Computed values

GGA-PBEsol gives a (100) slab of rutile-type CrO2 (4.4 Å film) (remark: doubtful: differences from other cells or methods may come from unequal k-meshes, smearings or other settings) a largest on-site spin moment of 1.622 μB.
r²SCAN+rVV10 predicts that In substituting for Sn (next to 2 S and 4 Se) in a sheet of Sn2GeSSe5 (16.7% In) has a largest on-site spin moment of 0.149 μB.
PBE+U gives the (010) surface of Li2FeCoO4 [C2/m] (5.6 Å film) a largest on-site spin moment of 4.050 μB.
GGA-PBEsol predicts that a (11-20) surface slab of Ce2NAs (about 8 Å thick (on the ordered crystal's own axes), with La for the outermost Ce) has a largest on-site spin moment of 0.497 μB.
HSE gives TiCrTa2O8 [Imm2] a largest on-site spin moment of 2.491 μB.
GGA-PBE gives Mg-site Bi in KMgF3 fluoroperovskite (1 in 7) (remark: doubtful) a largest on-site spin moment of 0.162 μB.
GGA-PBE gives a (0001) slab of hexagonal Gd2O3 [No. 164] (17.5 Å film) a largest on-site spin moment of 6.885 μB.
HSEsol gives a sheet of TiCrS4 [P2/m] (1 layer) a largest on-site spin moment of 2.768 μB.
WC gives a nanosheet of CdI2-type MnI2 (1 layer) (remark: not the ground state) a largest on-site spin moment of 4.479 μB.
GGA-PBE gives a neutral In vacancy defect (site 1 of 3) in ordered In0.75Al0.25N [No. 156] (32-atom cell) (remark: doubtful) a largest on-site spin moment of 0.246 μB.
r²SCAN gives full-Heusler Co2FeSi a largest on-site spin moment of 3.086 μB. In experiments on Co2FeSi (Fm-3m), the ordered moment is 2.6 μB (L2_1 full Heusler, for Fe, 300 K, XMCD at L2).
GGA-PBEsol predicts that a nanosheet of GeCrTe3 has a largest on-site spin moment of 2.988 μB.
GGA-PBEsol predicts that Na2Mn3O7 [No. 2] has a largest on-site spin moment of 2.383 μB.
GGA-PBE predicts that Ca3MnO4 [C2/m] (under +0.5% of biaxial strain in the (010) plane ({110} on the underlying cubic axes)) has a largest on-site spin moment of 4.428 μB.
r²SCAN gives O-site N (site 3 of 4) in ordered Sn0.5Si0.5O2 [No. 7] (12.5% N) (remark: doubtful) a largest on-site spin moment of 0.608 μB.
GGA-PBEsol gives Mn2V2O7 [No. 12] a largest on-site spin moment of 4.014 μB. Experiment gives Mn2V2O7 (alpha, triclinic, P-1) an ordered moment of 5.19 μB (single crystal, for Mn, 4 K, single-crystal neutron diffraction refinement).
GGA-PBE predicts that a neutral K vacancy in rock-salt KCl [Fm-3m] (32-atom cell) has a largest on-site spin moment of 0.083 μB.
GGA-PBEsol predicts that a (101) slab of Gd2O2Se [No. 139] (3.6 Å film) has a largest on-site spin moment of 6.769 μB.
GGA-PBEsol predicts that Si-site Ag in SiO2 [No. 182] (1 in 12) (remark: doubtful: the cell's symmetry or starting geometry may have kept it from a lower structure) has a largest on-site spin moment of 0.822 μB.
r²SCAN gives a neutral Mg vacancy defect (site 3 of 3) in ordered Mg0.75Zn0.25F2 [No. 47] (36-atom cell) a largest on-site spin moment of 0.370 μB.
r²SCAN gives Li6VBr7Cl [No. 107] a largest on-site spin moment of 2.658 μB and a Li6VCl8–Li6VBr8 mixing energy (Fm-3m endmembers as reference) of 4.125 meV atom⁻¹.
r²SCAN gives Cd2Al3CrS8 [No. 166] a largest on-site spin moment of 2.772 μB.
PBE+U gives a (001) slab of rutile-type VF2 (4.9 Å film) a largest on-site spin moment of 2.788 μB.
r²SCAN gives O-site N (next to 2 Ge and 1 Ti) in TiGeO4 [No. 65] (6.25% N) (remark: doubtful) a largest on-site spin moment of 0.619 μB.